compound; space group; case; theory; remark; result; observed
LiI; -; (110) film, about 10 Å thick; DFT-LDA; -; ionization energy 5.85 eV; -
hexagonal Zr₄AlPb intermetallic; P6̄m2; Zr-site Sc (next to 2 Al, 3 Pb and 6 Zr), 1/24 substitution; DFT (PBEsol); -; density of states within about 0.4 eV of the Fermi energy 0.808 states/eV per atom; -
V₂CAs MAX phase; -; -; SevenNet-0 (machine-learned potential); -; volume per atom 12.0 Å³/atom; -
cubic scandium iridium silicide (Sc₄Ir₇Si₆); Im3̄m; -; DFT (r2SCAN); -; density of states within about 0.4 eV of the Fermi energy 0.404 states/eV per atom; -
orthorhombic zinc metasilicate; Imm2; neutral Zn vacancy defect, 30-atom supercell; HSEsol; -; "theoretical largest E_g near the Fermi energy 3.739 eV; theoretical ε(lowest unoccupied) − ε(highest occupied) 0.091 eV; net μ_spin per cell 2 μ_B; largest single-site spin moment (m_max) 0.416 μ_B"; -
GeSSe; -; neutral Se-on-Ge antisite in a sheet, under -1% of biaxial strain in its plane, 36-atom cell; DFT (PBEsol); doubtful; WF 5.81 eV; -
rhombohedral Au₉Cd₃Sn₂Pb intermetallic; R3; -; revPBE; doubtful: the cell and its end members may not have kept one structure; energy relative to the composition-weighted average of Au₃CdPb and Au₃CdSn in their P3m1 forms -0.917 meV per atom; -
Sb2OS2; -; sheet; DFT (r2SCAN); -; ionization energy 5.60 eV; -
rhombohedral ordered Ge₀.₈₇₅Si₀.₁₂₅; R3; Si-site B, 1/4 substitution; DFT (PBEsol); -; density of states within about 0.4 eV of the Fermi energy 0.168 states/eV per atom; -
TiO2; P3121; -; DFT (PBE); -; ΔH_f -3.01 eV per atom; TiO2 (phase not stated): formation enthalpy = -939.7 kJ/mol (298.15 K)
(010)-oriented monoclinic InSc₂BN₄ surface; Cm; 6.9-Å-thick slab; HSEsol; doubtful: the cells may differ in a second way, such as a distortion that only some of them made, so their differences needn't come from the stated change; theoretical band gap 2.47 eV; -
rock-salt CdS; Fm-3m; (110) surface, 9.5 Å film; PET-MAD-S 1.6 (machine-learned potential); -; γ_surf 0.83 J/m2; -
trigonal niobium tin sulfide (NbSnS₄); P3̄m1; S-site Sb (next to 3 Nb), x_Sb = 25%; LDA (VWN); -; density of states within about 0.4 eV of the Fermi energy 0.379 states/eV per atom; -
wurtzite MgO; P63mc; neutral O interstitial, 36-atom cell; HSE06@PBE; -; "theoretical largest E_g near the Fermi energy 5.082 eV; theoretical ε(lowest unoccupied) − ε(highest occupied) 5.082 eV"; undoped MgO (rock-salt, Fm-3m): band gap = 7.8 eV (approximate)
orthorhombic bismuth oxysulfide; Fmmm; neutral O vacancy defect, 25-atom supercell; optB88-vdW; -; "theoretical largest E_g near the Fermi energy 0.787 eV; theoretical ε(lowest unoccupied) − ε(highest occupied) 0.787 eV"; -
tetragonal ordered W₀.₇₅Mo₀.₂₅O₃; P4; W-site vanadium (site 1 of 3), 1/6 substitution; DFT (PBEsol); -; ΔE_sub 1.91 eV; -
Cu3Ti-type Cu₃Sn; -; -; DFT (PBEsol); -; "cell length a 4.272 Å; b lattice parameter 5.452 Å; c-axis length 4.771 Å; density ρ 9.246 g cm⁻³; average nearest-neighbor distance ⟨d_NN⟩ 2.606 Å; shortest interatomic distance 2.577 Å"; a = 4.32, b = 5.49, c = 4.74 Å (diffraction, on the paper's own axes), density = 8.9 g/cm³ (orthorhombic Cu3Ti type)
tetragonal B₂PN; P4̄m2; -; DFT (PBE); -; energy relative to the composition-weighted average of BN and BP in their F4̄3m forms 528.3 meV per atom; -
Ru3Cu; P-6m2; -; PET-OMAD-S (machine-learned potential); without LO-TO splitting; ω_max(Γ) 282 1/cm; -
trigonal ordered Mg₀.₅Cd₀.₅S₀.₅Se₀.₅; P3m1; -; DFT (PBE); -; theoretical band gap 1.64 eV; -
tin ditelluride; -; nanosheet; revPBE; -; theoretical band gap 0.00 eV; -
Co3InN; Pm-3m; -; DFT (PBEsol); -; "cell length a 3.791 Å; density ρ 9.313 g cm⁻³; average nearest-neighbor distance ⟨d_NN⟩ 2.053 Å; Co–neighbour distance averaged over the 2 closest atoms 1.896 Å"; a = 3.854 Å (powder diffraction)
TiNiAl2; I4/mmm; (100) surface, 4.3 Å film; DFT (PBE); -; theoretical band gap 0.00 eV; -
2H graphite (carbon); -; neutral C vacancy (site 1 of 2), 36-atom supercell; rev-vdW-DF2; -; "mean outward relaxation of the nearest neighbours around the defect 0.043 Å; maximum change in position of a host atom 0.043 Å"; -
YIn3N4; Pm-3m; neutral N vacancy (next to 4 In and 2 Y), 32-atom cell, from the pure elements; DFT (PBEsol); -; ΔE_f 1.29 eV; -
trigonal tantalum niobium carbide (TaNbC); P3m1; neutral native Ta interstitial, 27-atom supercell; SCAN; -; density of states within about 0.4 eV of the Fermi energy 0.355 states/eV per atom; -
orthorhombic Hg₂GeO₄; Fddd; nanosheet, N = 2 layers; DFT-LDA; -; ionization energy 6.96 eV; -
tetragonal TiZrCN; P4mm; C-site B (next to 5 Ti and 1 Zr), 1/8 substitution; DFT (r2SCAN); -; density of states within about 0.4 eV of the Fermi energy 0.229 states/eV per atom; -
antifluorite lithium selenide; -; neutral native Se interstitial, Se-rich case, periodic cell with 48 atoms; PET-OMAD-S (machine-learned potential); -; ΔE_f 1.78 eV; -
rock-salt indium nitride; -; neutral In vacancy defect, 32-atom supercell; DFT (PBEsol); -; "mean outward relaxation of the nearest neighbours around the defect 0.155 Å; maximum change in position of a host atom 0.155 Å"; -
rhombohedral indium monotelluride; R3m; nanosheet, 1 monolayer; RPBE+D3; -; theoretical band gap 1.52 eV; InTe (P63/mmc): band gap = 2.1 eV (film, 1 layer, scanning tunnelling spectroscopy)
(112̄0)-oriented trigonal MgHg₂S₂Se surface; P3m1; 8.5-Å-thick slab; DFT (PBE); -; theoretical lowest direct band-gap energy E_dir 1.242 eV; -